First-principles data

Q: What does r²SCAN give for rock-salt-derived Mg2NbN3 (C2/m)?
A: The density is 4.88 g/cm³, the energy above competing phases is 17 meV/atom and the cohesive energy is 5.26 eV/atom.

Task: estimate the r²SCAN result for monoclinic YBO3.
Answer: bulk modulus 176 GPa
Experiment gives it a bulk modulus of 164 GPa (monoclinic pseudo-vaterite, high-pressure powder XRD).